{"compound": "CuAu-ordered Ga0.5Al0.5N", "method": "PBE", "lattice parameter a [Å]": 3.168, "lattice constant c [Å]": 4.462, "volumetric mass density [g/cc]": 4.624, "average nearest-neighbour interatomic distance [Å]": 1.923, "minimum first-shell distance around N [Å]": 1.907, "d_max from N to its first coordination shell [Å]": 1.969}
{"compound": "PbSnTe2", "space_group": "R-3m", "method": "PBEsol", "lattice parameter a [Å]": 4.500, "lattice constant c [Å]": 22.08, "volumetric mass density [g/cc]": 7.476, "average nearest-neighbour interatomic distance [Å]": 3.167}
{"compound": "B27-TiB", "system": "(001)-plane biaxial strain: +1%", "method": "PBEsol", "lattice parameter a [Å]": 6.121, "lattice parameter b [Å]": 3.064, "lattice constant c [Å]": 4.511, "volumetric mass density [g/cc]": 4.606, "average nearest-neighbour interatomic distance [Å]": 2.081, "minimum first-shell distance around Ti [Å]": 2.344, "lab value": "TiB (Pnma): a = 6.14, c = 4.57 Å (polycrystal, Debye-Scherrer X-ray powder diffraction, on the paper's own axes); unstrained TiB (Pnma): density 4.56 g/cm³"}
{"compound": "Cu6Sn5", "space_group": "C2/c", "system": "+1.5% biaxial strain in the (001) plane", "method": "r2SCAN", "lattice parameter a [Å]": 11.16, "lattice parameter b [Å]": 7.390, "lattice constant c [Å]": 9.706, "volumetric mass density [g/cc]": 8.183, "average nearest-neighbour interatomic distance [Å]": 2.607, "minimum first-shell distance around Cu [Å]": 2.547, "lab value": "Cu6Sn5 (C2/c): a = 11.022, b = 7.282, c = 9.827 Å (on the paper's own axes); unstrained Cu6Sn5 (phase not stated): density 8.28 g/cm³ (298 K)"}
{"compound": "MnTe", "space_group": "Fm-3m", "system": "+1% biaxial strain in the (111) plane", "method": "PBEsol", "remark": "not the ground state", "lattice parameter a [Å]": 5.610, "volumetric mass density [g/cc]": 6.869, "average nearest-neighbour interatomic distance [Å]": 2.805, "minimum first-shell distance around Te [Å]": 2.805, "d_max from Te to its first coordination shell [Å]": 2.805, "out-of-plane strain normal to (111) [%]": -0.950, "lab value": "unstrained MnTe (hexagonal, P63/mmc): density 6 g/cm³ (298 K)"}
{"compound": "Dy2Ni21B6", "space_group": "Fm-3m", "method": "PBE", "lattice parameter a [Å]": 10.65}
{"compound": "In3ScO6", "space_group": "R3", "system": "(0001)-plane biaxial strain: -1.5%", "method": "PBEsol", "lattice parameter a [Å]": 5.382, "lattice constant c [Å]": 14.74, "volumetric mass density [g/cc]": 6.540, "average nearest-neighbour interatomic distance [Å]": 2.090, "minimum first-shell distance around O [Å]": 2.054, "d_max from O to its first coordination shell [Å]": 2.262}
{"compound": "AgCuAl6", "space_group": "P4/mmm", "system": "(001)-plane biaxial strain: -0.8%", "method": "LDA", "lattice parameter a [Å]": 5.519, "lattice constant c [Å]": 3.969, "volumetric mass density [g/cc]": 4.578, "average nearest-neighbour interatomic distance [Å]": 2.719, "minimum first-shell distance around Cu [Å]": 2.745, "d_max from Cu to its first coordination shell [Å]": 2.759}
{"compound": "Al4PSbAs2", "space_group": "I-4", "method": "r2SCAN", "lattice parameter a [Å]": 5.751, "lattice constant c [Å]": 11.48, "volumetric mass density [g/cc]": 3.589, "average nearest-neighbour interatomic distance [Å]": 2.448, "minimum first-shell distance around Sb [Å]": 2.620, "d_max from Sb to its first coordination shell [Å]": 2.620}
{"compound": "Li6In5Al", "space_group": "P3m1", "system": "at 2.5 GPa", "method": "PBE", "lattice parameter a [Å]": 4.718, "lattice constant c [Å]": 11.49, "volumetric mass density [g/cc]": 4.817, "average nearest-neighbour interatomic distance [Å]": 2.827, "minimum first-shell distance around In [Å]": 2.784, "d_max from In to its first coordination shell [Å]": 3.416}
{"compound": "In", "space_group": "P6/mmm", "method": "PBEsol", "lattice parameter a [Å]": 3.171, "lattice constant c [Å]": 3.020, "volumetric mass density [g/cc]": 7.250, "average nearest-neighbour interatomic distance [Å]": 3.020, "lab value": "In (A6, I4/mmm): density 7.31 g/cm³ (298 K)"}
{"compound": "Li2FeO3", "space_group": "Cmc21", "system": "(100)-plane biaxial strain: +2%", "method": "PBEsol", "lattice parameter a [Å]": 8.884, "lattice parameter b [Å]": 5.711, "lattice constant c [Å]": 5.128, "volumetric mass density [g/cc]": 3.005, "average nearest-neighbour interatomic distance [Å]": 1.824, "minimum first-shell distance around Li [Å]": 1.975}
{"compound": "CoAgAl", "space_group": "I4mm", "system": "+0.8% axial strain in the [001] direction", "method": "PBE", "lattice parameter a [Å]": 2.913, "lattice constant c [Å]": 9.911, "volumetric mass density [g/cc]": 7.650, "average nearest-neighbour interatomic distance [Å]": 2.519, "minimum first-shell distance around Al [Å]": 2.397, "d_max from Al to its first coordination shell [Å]": 2.397}
{"compound": "TiNbN2", "space_group": "P4/mmm", "system": "(001)-plane biaxial strain: +1.5%", "method": "PBE", "lattice parameter a [Å]": 3.120, "lattice constant c [Å]": 4.298, "volumetric mass density [g/cc]": 6.697, "average nearest-neighbour interatomic distance [Å]": 2.149, "minimum first-shell distance around Ti [Å]": 2.149, "d_max from Ti to its first coordination shell [Å]": 2.206}
{"compound": "InAlAsSb", "space_group": "Pmm2", "method": "PBE", "lattice parameter a [Å]": 4.354, "lattice parameter b [Å]": 4.401, "lattice constant c [Å]": 6.191, "volumetric mass density [g/cc]": 4.739, "average nearest-neighbour interatomic distance [Å]": 2.617, "minimum first-shell distance around Sb [Å]": 2.680}
{"compound": "MoReS2Se2", "space_group": "P-6m2", "method": "PBE+D3(BJ)", "lattice parameter a [Å]": 3.151, "lattice constant c [Å]": 12.52, "volumetric mass density [g/cc]": 7.778, "average nearest-neighbour interatomic distance [Å]": 2.468}
{"compound": "TiCrNi2B2", "space_group": "P-62m", "method": "PBE", "lattice parameter a [Å]": 8.194, "lattice constant c [Å]": 3.052}
{"compound": "ordered ZnS0.875Se0.125", "space_group": "P3m1", "system": "+1% axial strain in the [0001] direction", "method": "LDA", "lattice parameter a [Å]": 3.756, "lattice constant c [Å]": 24.89, "volumetric mass density [g/cc]": 4.513, "average nearest-neighbour interatomic distance [Å]": 2.305, "minimum first-shell distance around Se [Å]": 2.366, "d_max from Se to its first coordination shell [Å]": 2.415}
{"compound": "YVSe2Te2", "space_group": "P-6m2", "method": "PBE+D3(BJ)", "lattice parameter a [Å]": 3.873, "lattice constant c [Å]": 11.72, "volumetric mass density [g/cc]": 6.030, "average nearest-neighbour interatomic distance [Å]": 2.779}
{"compound": "Pb2AlNbO6", "space_group": "Pmm2", "system": "(001)-plane biaxial strain: -0.75%", "method": "LDA", "lattice parameter a [Å]": 3.873, "lattice parameter b [Å]": 7.680, "lattice constant c [Å]": 3.962, "volumetric mass density [g/cc]": 8.880, "average nearest-neighbour interatomic distance [Å]": 2.019, "minimum first-shell distance around Al [Å]": 1.886}
{"compound": "MnCoNi6", "space_group": "Pmm2", "system": "+1.5% axial strain in the [001] direction", "method": "PBE", "lattice parameter a [Å]": 4.064, "lattice parameter b [Å]": 4.989, "lattice constant c [Å]": 4.428, "volumetric mass density [g/cc]": 8.619, "average nearest-neighbour interatomic distance [Å]": 2.467, "minimum first-shell distance around Ni [Å]": 2.432}
{"compound": "Li5F3Cl2", "space_group": "R-3m", "method": "r2SCAN", "lattice parameter a [Å]": 3.194, "lattice constant c [Å]": 38.20, "volumetric mass density [g/cc]": 2.400, "average nearest-neighbour interatomic distance [Å]": 2.195, "minimum first-shell distance around Cl [Å]": 2.405, "d_max from Cl to its first coordination shell [Å]": 2.406}
{"compound": "ordered CuS0.5Se0.5", "space_group": "P3m1", "system": "-1% axial strain in the [11-20] direction", "method": "rev-vdW-DF2", "lattice parameter a [Å]": 3.883, "lattice constant c [Å]": 17.01, "volumetric mass density [g/cc]": 5.385, "average nearest-neighbour interatomic distance [Å]": 2.289, "minimum first-shell distance around Se [Å]": 2.277, "d_max from Se to its first coordination shell [Å]": 2.413}
{"compound": "ordered In0.5Ga0.5N", "space_group": "P3m1", "method": "LDA", "lattice parameter a [Å]": 3.324, "lattice constant c [Å]": 5.460, "volumetric mass density [g/cc]": 6.755, "average nearest-neighbour interatomic distance [Å]": 1.977, "minimum first-shell distance around In [Å]": 2.086, "d_max from In to its first coordination shell [Å]": 2.152}
{"compound": "MgMn6Sn6", "space_group": "P6/mmm", "system": "-1% biaxial strain in the (0001) plane", "method": "PBEsol", "lattice parameter a [Å]": 5.309, "lattice constant c [Å]": 8.837, "volumetric mass density [g/cc]": 8.208, "average nearest-neighbour interatomic distance [Å]": 2.692, "minimum first-shell distance around Mn [Å]": 2.654, "d_max from Mn to its first coordination shell [Å]": 2.732, "lab value": "unstrained MgMn6Sn6 (P6/mmm): a = 5.52, c = 9.043 Å (powder XRD)"}
{"compound": "Sr2Fe2Zn5F18", "space_group": "P-1", "method": "PBE+U", "lattice parameter a [Å]": 6.917, "lattice parameter b [Å]": 7.428, "lattice constant c [Å]": 7.686}
{"compound": "CoNiSi4", "space_group": "P4/mmm", "system": "+3% biaxial strain in the (001) plane", "method": "PBEsol", "lattice parameter a [Å]": 3.888, "lattice constant c [Å]": 5.164, "volumetric mass density [g/cc]": 4.891, "average nearest-neighbour interatomic distance [Å]": 2.328, "minimum first-shell distance around Ni [Å]": 2.343, "d_max from Ni to its first coordination shell [Å]": 2.343}
{"compound": "YCrB3C", "space_group": "Pbam", "method": "PBE", "lattice parameter a [Å]": 5.779, "lattice parameter b [Å]": 11.06, "lattice constant c [Å]": 3.501}
{"compound": "Sc2GaN3", "space_group": "C2/m", "system": "-3% axial strain in the [100] direction", "method": "PBE", "lattice parameter a [Å]": 15.70, "lattice parameter b [Å]": 3.145, "lattice constant c [Å]": 5.504, "volumetric mass density [g/cc]": 5.156, "average nearest-neighbour interatomic distance [Å]": 2.162, "minimum first-shell distance around Ga [Å]": 2.112}
{"compound": "Zr3Nb3C4", "space_group": "P-3m1", "system": "under 5 GPa", "method": "PBEsol", "lattice parameter a [Å]": 3.174, "lattice constant c [Å]": 15.77, "volumetric mass density [g/cc]": 7.247, "average nearest-neighbour interatomic distance [Å]": 2.193, "mean distance between the Zr site and its first-shell neighbors [Å]": 2.254}
{"compound": "HfZrTiN3", "space_group": "Imm2", "system": "+1.6% biaxial strain in the (001) plane", "method": "PBE", "lattice parameter a [Å]": 3.217, "lattice parameter b [Å]": 4.552, "lattice constant c [Å]": 9.398, "volumetric mass density [g/cc]": 8.678, "average nearest-neighbour interatomic distance [Å]": 2.222, "minimum first-shell distance around Ti [Å]": 2.211}
{"compound": "TiV2WN4", "space_group": "Pmm2", "system": "(001)-plane biaxial strain: +0.8%", "method": "PBE", "lattice parameter a [Å]": 2.841, "lattice parameter b [Å]": 5.500, "lattice constant c [Å]": 4.845, "volumetric mass density [g/cc]": 8.547, "average nearest-neighbour interatomic distance [Å]": 2.113, "minimum first-shell distance around W [Å]": 2.094}